First-principles data

compound  symmetry  experimental value  functional  result
Zn₃IrSr₃  Imm2  -  DFT (r2SCAN)  volume 27.6 Å³ per atom
6H-MnSrO₃  -  MnSrO3 (4H hexagonal perovskite, P63/mmc): band gap 2.5 eV (film, UV-Vis transmission)  DFT (r2SCAN)  theoretical band gap 1.97 eV